Simulation summary

Pt8LaSrB2 (space group P6/mmm, No. 191) | DFT (r2SCAN) | modulus of elasticity in shear 68 GPa | elastic modulus (E) 181 GPa
YRa5O6 (space group C2/m, No. 12), (0 0 1) surface plane | DFT (r2SCAN) | surface energy per unit area 0.26 J m-2
Rb8Li8Mg7MoO16 (space group P1) | hybrid DFT (HSE06) | calculated band gap E_g 1.41 eV
Ta3Os2 (space group I4/mmm), (103) surface | DFT (r2SCAN) | work function φ 3.95 eV
TlSbTe2 (thallium antimony telluride) (space group R-3m, No. 166) | the study of doping limits (r2SCAN+rVV10, against HSE06's band edges) | E_CBM − E_pin for n-type doping -0.01 eV | p-type pinning level E_pin − E_VBM -0.48 eV
LiAsN2 (space group Pna2_1, No. 33) | DFT (r2SCAN) | modulus of elasticity in shear 78 GPa | elastic modulus (E) 190 GPa
Sc5Ge3 (space group P6_3/mcm, No. 193) | DFT (r2SCAN) | elongation of the equilibrium crystal shape 1 | flatness of the minimum-surface-energy crystal shape 1.23 | percentage of total facet area from the dominant form in the equilibrium morphology 31 % | surface energy weighted by Wulff facet area fractions 1.49 J m-2 | ΔE_f (5 nm particle) -0.685 eV per atom | particle sphericity from the Wulff construction 0.96
NaSi2N3 (space group Cmc2_1, No. 36) | DFT (r2SCAN) | volume 10.5 Å³/atom; vs observed: volume 10.59 Å³/atom (293 K, diffraction)
Pt2Tl2O7 pyrochlore | r2SCAN+rVV10 | volume 11.9 Å³/atom
TiMoN2 (space group P63/mmc), no spin | DFT (r2SCAN) | D_calc 7.33 g/cm^3 | cohesive energy (E_coh) 6.01 eV per atom | N(E_F) 0.688 per eV per atom
AgSbTeO6 (space group P-31c, No. 163) | DFT (r2SCAN) | formation enthalpy -1.08 eV per atom
Pd3Ta2S8 (space group Pbam, No. 55) | hybrid DFT (HSE06) | calculated band gap E_g 1.46 eV
LaBaH5 (space group I4_1md, No. 109) | DFT (r2SCAN) | formation enthalpy -0.65 eV per atom
LaCa2GeN (space group P4/mmm, No. 123), (1 0 1) surface plane | r2SCAN+rVV10 | surface energy per unit area 1.06 J m-2
Mn3Si4 (space group I4/mmm, No. 139), (1 0 7) surface plane | DFT (r2SCAN) | work function φ 4.60 eV
La3SbSe2 (space group Immm, No. 71) | DFT (r2SCAN) | net magnetic moment μ 0.00 μB/atom
AlNi2Si3 (space group P-4m2, No. 115) | DFT (r2SCAN) | formation enthalpy -0.48 eV per atom
Rh3Se8 (space group R-3, No. 148) | r2SCAN+rVV10 | calculated band gap E_g 0.00 eV
Ga2Zn3Mg (space group Immm, No. 71) | r2SCAN+rVV10 | bulk modulus B_0 73 GPa
Nb4FeS8 (space group P6_3/mmc, No. 194), (0001) surface plane | DFT (r2SCAN) | DFT-r2SCAN adsorption energy of atomic hydrogen 0.09 eV | OH adsorption energy using the regularized-restored SCAN (r²SCAN) functional -0.805 eV | r2SCAN adsorption energy of H relative to that of OH 0.89 eV
C6O3N6 (space group P6_3/m, No. 176) | r2SCAN+rVV10 | net magnetic moment μ 0.00 μB/atom
Sm5Si3C (space group P6_3/mcm, No. 193) | DFT (r2SCAN) | formation enthalpy -0.64 eV per atom
TiZr5N6 (space group C2/m, No. 12) | DFT (r2SCAN) | elongation of the equilibrium crystal shape 1 | flatness of the minimum-surface-energy crystal shape 1.001 | surface energy weighted by Wulff facet area fractions 1.54 J m-2 | ΔE_f (5 nm particle) -1.740 eV per atom | particle sphericity from the Wulff construction 0.81
rhombohedral lanthanum oxyfluoride (space group R-3m, No. 166) | hybrid DFT (HSE06) | calculated direct gap E_g^dir 5.86 eV | calculated electronic band gap E_g with SOC included 5.85 eV | D_calc 6.06 g/cm^3 | decomposition energy ΔE_d (compound minus competing phases) -58 meV per atom; vs observed: LaOF (CaF2 type, Fm-3m): density 6 g/cm³ (X-ray density from lattice constants, X-ray diffraction)
RbTaI6 (space group R-3) | hybrid DFT (HSE06) | calculated band gap E_g 1.71 eV
Zn2MgTe3 (space group Cc, No. 9) | TASK | calculated E_g^dir − E_g (TASK) 0.00 eV
Y35BiMo6O72 (space group P1) | DFT (r2SCAN) | D_calc 5.44 g/cm^3 | decomposition energy ΔE_d (compound minus competing phases) 3 meV per atom | cohesive energy (E_coh) 6.88 eV per atom
Ti7V(CO3)16 (space group P-1) | DFT (r2SCAN) | D_calc 2.69 g/cm^3 | decomposition energy ΔE_d (compound minus competing phases) 51 meV per atom | cohesive energy (E_coh) 6.04 eV per atom
spinel zinc gallate (space group Fd-3m, No. 227) | r2SCAN+rVV10 | D_calc 6.20 g/cm^3 | decomposition energy ΔE_d (compound minus competing phases) -62 meV per atom | cohesive energy (E_coh) 4.77 eV per atom; vs observed: density 6.1544 g/cm³
Ga7ScN8 (space group Cm, No. 8), Ge_Ga center | a hydrogen-like model (on r2SCAN's band mass) (remark: a hydrogen-like estimate) | HSE06 donor ionization energy 0.03 eV | HSE06 depth of the defect's deepest level from the nearer band edge 0.03 eV
AlB2-type Ga2Ba | DFT (r2SCAN) | bulk modulus B_0 41 GPa
Mn2Li4Si3O10 (space group C2/c, No. 15), neutral V_O center | r2SCAN+U | net moment change per monovacancy (ΔM_vac) 0.00 μB